Computed values

Experimentally, Al2GaN3 (alloy, P63mc) has a band gap of 4.87 eV (film, optical transmittance and reflectance). Calculations on the (11-20) face of trigonal Al2GaN3 [P-3m1] (5.8 Å film) with PBEsol+D3 yield a calculated band gap of 0.27 eV.
With HSE06 hybrid DFT, we obtain for a freestanding sheet of monoclinic PtSnSe4 [P2/c] (1 layer) a calculated band gap of 2.06 eV.
With HSE06 hybrid DFT, we obtain for the (11-20) surface of delafossite LaCuO2 [R-3m] (9.6 Å film) a calculated band gap of 3.25 eV.
With PBE0, we obtain for orthorhombic Sn2ZrPbO8 [Cmm2] a calculated band gap of 3.38 eV.
With HSE06@PBE, we obtain for trigonal ordered Cd0.5Mg0.5S0.5Se0.5 [P3m1] a calculated band gap of 2.65 eV.
With GW (G0W0 from PBE), we obtain for tetragonal CaSeO4 [I4_1/a] a calculated band gap of 5.91 eV.
With DFT (PBE), we obtain for the (110) surface of YVSi2 [Pmc21] (9.2 Å film) a calculated band gap of 0.00 eV.
As measured, In0.5Ga0.5Sb (alloy, F-43m) has a band gap of 0.34 eV. With PBEsol+D3(BJ), we obtain for orthorhombic ordered In0.5Ga0.5Sb [Pmn2_1] a calculated band gap of 0.00 eV.
With PBE+D3, we obtain for monoclinic Sb4Se3SI4 [Pm] a calculated band gap of 1.22 eV.
Measurements on NbLiO3 (R3c) find an optical gap of 3.7 eV (single crystal). Calculations on ferroelectric NbLiO3 [R3c] with GW (G0W0 from PBEsol) yield a calculated band gap of 5.09 eV.
With DFT-LDA, we obtain for the (11-20) surface of Na2PtC2 [P-3m1] (6.8 Å film) a calculated band gap of 0.00 eV.
Calculations on a freestanding sheet of tetragonal BiLaO2I2 [P4mm] (1 layer) with HSE06@PBE yield a calculated band gap of 2.46 eV.
With DFT (PBEsol), we obtain for Ta4V [Fmmm] a calculated band gap of 0.00 eV.
With r2SCAN meta-GGA, we obtain for rhombohedral NbBiCs4Br12 [R-3m] a calculated band gap of 0.41 eV.
With rev-vdW-DF2, we obtain for a sheet of BiSbSeTe2 [R3m] (3 layers) a calculated band gap of 0.31 eV.
In the lab, BN (P-6m2) shows an optical gap of 5.83 eV (film, 1 layer, UV-vis absorption). Calculations on a freestanding sheet of hexagonal BN [P-6m2] (4 layers) with HSE06 hybrid DFT yield a calculated band gap of 5.70 eV.